| formula | symmetry | case | method | remark | calculated Eg [eV] | experimental value |
|---|---|---|---|---|---|---|
| TiPt7 | I4/mmm | (100) surface, 5.8 Å film | DFT-HSE06 | - | 0.00 | - |
| SrPtAs | P-6m2 | - | HSEsol | - | 0.00 | SrPtAs (P63/mmc): band gap 0 eV (a metal, no gap) |
| TaNb₂Mo₃(110) slab | Amm2 | d_slab = 7.8 Å | DFT-HSE06 | - | 0.00 | - |
| CdSnWO₆(100) slab | P4₂nm | d_slab = 9.7 Å | HISS | - | 4.57 | - |
| ScCuS₂ | P3m1 | - | vdW-DF2 | - | 1.03 | band gap 2.05 eV (powder, diffuse reflection spectroscopy) |
| ordered ZnS₀.₂₅Se₀.₇₅ | P3m1 | - | DFT-r2SCAN | - | 1.97 | - |
| Sr₂MgS₂I₂ | I4/mmm | - | DFT-HSE06 | - | 3.17 | - |
| yttrium oxide bromide | P4/nmm | - | DFT-HSE06 | - | 5.78 | - |
| MgTeMoO6 | P21212 | - | DFT-HSE06 | - | 4.18 | - |
| Ti2TaFe | P4/mmm | - | DFT-HSE06 | - | 0.00 | - |
| Ta₃Pd | Cmmm | - | DFT-PBEsol | - | 0.00 | - |
| Sn₈As₆SeS | Immm | - | DFT-HSE06 | - | 0.00 | - |
| Ba₂SiO₂S₂(010) slab | P2₁/m | d_slab = 15.1 Å | r²SCAN+D4 | doubtful: the cell isn't fully relaxed | 3.68 | - |
| Fe₆Ge₂P(101̄0) slab | P6̄2m | d_slab = 5.5 Å | DFT-r2SCAN | - | 0.00 | - |
| La₅ScZn₄ | - | (110) slab, thickness ~8 Å, Cu replacing the outermost Zn atoms | DFT-HSE06 | - | 0.00 | - |
| Ti3B4 | Immm | (100) surface, 7.6 Å film | DFT-r2SCAN | - | 0.00 | - |
| cerium monoxide(001) slab | Fm3̄m | d_slab = 9.8 Å | HSE03 | - | 0.00 | - |
| Lu₂Sc₂Cu₄O₄Se₃S | I4mm | - | DFT-HSE06 | - | 2.36 | - |
| Ba₅Ca | P6̄2m | - | DFT-HSE06 | - | 0.00 | - |
| Sr3Cd2P4 | C2/m | (010) surface, 8.6 Å film | HSEsol | - | 0.78 | - |
| La₃Ir₂PtSn₃ | P6̄2m | - | DFT-HSE06 | - | 0.00 | - |
| BaCdOS | P6₃mc | - | DFT (LDA) | - | 1.80 | - |
| MnP-type PdGe | Pnma | - | DFT-PBEsol | - | 0.00 | - |
| Au₂SnS₂Te | Cmc2₁ | - | DFT-HSE06 | - | 1.48 | - |
| Cs₂SrSn₂Se₄(010) slab | C2/m | d_slab = 6.3 Å | SG4 | doubtful: the cells may differ in a second way, such as a distortion that only some of them made, so their differences needn't come from the stated change | 1.59 | - |
| ZrTiZnGa(100) slab | I4̄m2 | d_slab = 6.2 Å | HISS+SOC | - | 0.00 | - |
| CePt(110) slab | Cmcm | d_slab = 3.6 Å | DFT-PBEsol | - | 0.00 | bulk CePt (CrB type, Cmcm): band gap 0 eV (a metal, no gap) |
| TiSiNbGe₃(100) slab | C2 | d_slab = 8.6 Å | DFT-HSE06 | - | 0.00 | - |
| RuIrPd(112̄0) slab | P3m1 | d_slab = 8.1 Å | DFT-HSE06 | - | 0.00 | - |
| Mn₂Ga₂Si | - | (0001) slab, thickness: approx. 10 Å, indexing: ordered cell, substitution: In for outermost Ga | SOGGA | - | 0.00 | - |
| ErPd2In | Fm-3m | - | DFT-HSE06 | - | 0.00 | - |
| Fe₄Zn₃ | - | (001) slab, ~10 Å slab cut parallel to {100} of the cubic parent structure, with Hg occupying the outermost Zn sites | DFT-HSE06 | - | 0.00 | - |